Simulation summary

- lead titanate (space group Amm2, #38): GGA-PBE mean atomic volume 13 Å^3/atom [experiment: PbTiO3 (P4mm): volume 12.68 Å³/atom (298 K, diffraction)]
- Cd2ReC2 (space group Imm2): GGA-PBEsol lattice parameter along the a axis 2.919 Å, cell length b 8.571 Å, unit cell dimension c 7.373 Å, ρ 7.833 g/cm3, average distance from each atom to its closest neighbor 2.143 Å
- PtSbF (space group P3m1, #156), at 2 GPa: rev-vdW-DF2 mean atomic volume 18 Å^3/atom
- NiPt (space group Pm-3m): SevenNet-0 (machine-learned potential) enthalpy of formation -0.1 eV per atom [experiment: NiPt (P4/mmm): formation enthalpy -19 kJ/mol, or -0.096 eV/atom (298 K, calorimetry)]
- Be3CdO4 (space group Pm, #6): GGA-PBEsol (remark: without LO-TO splitting) highest phonon wavenumber at q = 0 (without LO–TO splitting) 902 cm^-1
- rocksalt zinc oxide (space group Fm-3m, #225), biaxial ε_∥ = -3%, (110) plane: GGA-PBE lowest optical phonon frequency at Γ (imaginary shown as negative) 193.7 cm^-1, mean clamped-ion dielectric constant 5.402 [experiment: unstrained ZnO (P63mc): electronic permittivity 3.7 (optical frequencies)]
- SrCd2Ag (space group P4/mmm), on the lattice of SrIn2Ag: GGA-PBEsol mean carrier speed at the Fermi energy 5.669 10⁵ m/s
- Ba3HfTi2O9 (space group Pmm2, #25), biaxial ε_∥ = +0.8%, (001) plane: GGA-PBE (remark: doubtful) hole effective mass (harmonic mean over directions) 1.319 mₑ
- Al4SbAs3 (space group P-43m, #215): HSE calculated direct gap E_g,dir 1.402 eV
- ZrTi5 (space group P-6m2, #187), +3% uniaxial strain parallel to [11-20]: PET-MAD-S 1.6 (machine-learned potential) mean atomic volume 19 Å^3/atom
- In3GaTe4 (space group I-42m): GGA-PBEsol (remark: without LO-TO splitting) highest phonon wavenumber at q = 0 (without LO–TO splitting) 198 cm^-1
- Al4P3As (space group P-4m2, #115), biaxial ε_∥ = +0.75%, (001) plane: GW (G0W0@PBEsol) calculated direct gap E_g,dir 2.095 eV